Computed values

1. CF4 phase II, at 4 GPa: HSE06+D3 a 7.953 Å, lattice parameter b 3.931 Å, c lattice constant 7.643 Å, volumetric mass density 2.787 g/cm^3, average nearest-neighbor distance 1.322 Å, min. C–1NN distance 1.322 Å [experiment: CF4 (C2/c): a = 8.435, b = 4.32, c = 8.48 Å (diffraction, on the paper's own axes)]
2. Sr2Rh4NiSb3 in P-4m2: MACE-MPA-0 (machine-learned potential) V/N 21.1 Å³ per atom